First-principles data

crystal  space group  system  expt.  theory  remark  result
tetragonal LaFe<sub>3</sub>Ge  P4/nmm, no. 129  -  -  r²SCAN  -  theoretical density 7.12 g/cc; energy above the convex hull of competing phases 130 meV/atom; cohesive energy 4.61 eV/atom; N(E<sub>F</sub>) 0.89 per eV per atom
rhombohedral NaCrSe<sub>2</sub>  R-3m, no. 166  -  -  r²SCAN  -  ΔE<sub>f</sub> -1.10 eV/atom
clinopyroxene ZnSiO3  C2/c  -  volume 11.05 Å³/atom (diffraction)  r²SCAN  -  atomic volume 11.1 A^3/atom
K2Zn2W3O12  P1  -  -  HSE06  -  calculated min. direct gap 5.74 eV
primitive tetragonal ErRh4B4  -  -  saturation moment per atom 0.944 μB (single crystal, saturation magnetization)  PBE  4f moments left out  magnetization M 0.00 Bohr magnetons per atom
CdSb2O6  P-31m  -  -  r²SCAN  -  atomic volume 12.8 A^3/atom
trigonal NaY<sub>2</sub>FeO<sub>4</sub>  P-3m1, no. 164  -  -  r2SCAN+U  -  calculated min. direct gap 0.81 eV
trigonal Ca<sub>2</sub>(CN<sub>2</sub>)F<sub>2</sub>  P-3m1, no. 164  -  -  r²SCAN  -  modulus of rigidity (G) 20 GPa; elastic modulus (E) 55 GPa
trigonal NbNi<sub>8</sub>Te<sub>2</sub>  P-3, no. 147  -  -  r2SCAN+rVV10  -  theoretical density 7.93 g/cc; energy above the convex hull of competing phases 205 meV/atom; cohesive energy 4.62 eV/atom; N(E<sub>F</sub>) 0.84 per eV per atom
SmLuO3  Pnma  -  -  PBE  4f levels left out  calculated band gap E<sub>g</sub> 4.29 eV
hexagonal MnSe  P-6m2, no. 187  -  MnSe (NaCl type, Fm-3m): band gap 2.5 eV  PBE  -  calculated band gap E<sub>g</sub> 0.00 eV
Zr5Nb3Cd2Al4  Pmm2  -  -  r²SCAN  -  ΔE<sub>f</sub> -0.31 eV/atom
tetragonal EuPt<sub>2</sub>Al<sub>2</sub>  P4/nmm, no. 129  -  -  r²SCAN  -  atomic volume 19.1 A^3/atom
LaSc2N3  P-3m1  -  -  r²SCAN  -  theoretical density 5.53 g/cc; energy above the convex hull of competing phases 174 meV/atom; cohesive energy 6.18 eV/atom
BAs2O4F  P1  -  -  PBE  -  magnetization M 0.00 Bohr magnetons per atom
CaBi2SeS3  R3m  -  -  HSE06+D3  -  ΔE<sub>f</sub> -0.98 eV/atom
layered LiFeO<sub>2</sub>  -  -  LiFeO2 (cubic, Fm-3m): density 4.368 g/cm³ (single crystal)  r2SCAN+U  -  theoretical density 4.30 g/cc; energy above the convex hull of competing phases 27 meV/atom
hexagonal Nb<sub>5</sub>Ge<sub>3</sub>  P6<sub>3</sub>/mcm, no. 193  -  Nb5Ge3 (W5Si3 type, I4/mcm): density 8.55 g/cm³ (X-ray density)  r²SCAN  -  theoretical density 8.37 g/cc; cohesive energy 5.95 eV/atom; N(E<sub>F</sub>) 0.54 per eV per atom
orthorhombic SrY<sub>2</sub>O<sub>4</sub>  Cmcm, no. 63  -  -  derived from the RPA on formation and cohesion (on PBEsol's orbitals)  -  formation energy per oxygen atom in the random phase approximation -6.30 eV
cubic MnS<sub>2</sub>  Fd-3m, no. 227  -  MnS2 (Pa-3): formation enthalpy -225.71 kJ/mol (298 K)  r2SCAN+rVV10  -  ΔE<sub>f</sub> -0.79 eV/atom
orthorhombic PbReO<sub>4</sub>Cl  Pmn2<sub>1</sub>, no. 31  -  -  r2SCAN+rVV10  -  calculated band gap E<sub>g</sub> 3.62 eV
β-CaB<sub>4</sub>O<sub>7</sub>  -  -  -  r²SCAN  -  theoretical density 3.35 g/cc; energy above the convex hull of competing phases 6 meV/atom; cohesive energy 6.69 eV/atom
AgCd  P213  no spin  AgCd (Pm-3m): volume 18.46 Å³/atom (diffraction)  r²SCAN  -  atomic volume 19.3 A^3/atom
RbLi2YF6  #85  -  -  PBE  -  ΔE<sub>f</sub> -3.27 eV/atom
monoclinic Tl<sub>3</sub>CuF<sub>6</sub>  C2/m, no. 12  -  -  r²SCAN  -  magnetization M 0.00 Bohr magnetons per atom
orthorhombic Y<sub>3</sub>Pt<sub>4</sub>In<sub>4</sub>  Immm, no. 71  -  -  PBE  -  modulus of rigidity (G) 28.2 GPa; elastic modulus (E) 77 GPa
monoclinic Cs<sub>3</sub>FeCl<sub>5</sub>  P2<sub>1</sub>/m, no. 11  -  -  r2SCAN+U+rVV10  -  atomic volume 30.6 A^3/atom
hexagonal LaAuSn  P6<sub>3</sub>mc, no. 186  -  -  r²SCAN  -  ΔE<sub>f</sub> -0.94 eV/atom
AgB5S8  Imm2  -  -  r2SCAN, on the structure from r2SCAN, of the electrons alone, at long wavelengths  -  index of refraction computed with r²SCAN 2.598; birefringence Δn (r2SCAN) 0.080
ZrTiBi  I4/mmm  -  -  r²SCAN  -  theoretical density 8.76 g/cc; cohesive energy 4.58 eV/atom; N(E<sub>F</sub>) 0.467 per eV per atom
EuCo2Si2  I4/mmm  -  -  PBE  -  highest magnetic moment on any atom 6.55 μ_B; saturation magnetic polarisation J<sub>s</sub> 0.00 T; magnitude of the spin polarization at the Fermi level 0.0 %; energy change from FM to the most stable non-FM ordering -2 meV per magnetic atom
tetragonal MgRu  P4/mmm, no. 123  -  -  r²SCAN  the magnetic order is undecided  highest magnetic moment on any atom 1.37 μ_B; saturation magnetic polarisation J<sub>s</sub> 0.00 T; magnitude of the spin polarization at the Fermi level 0.0 %; energy change from FM to the most stable non-FM ordering -2.9 meV per magnetic atom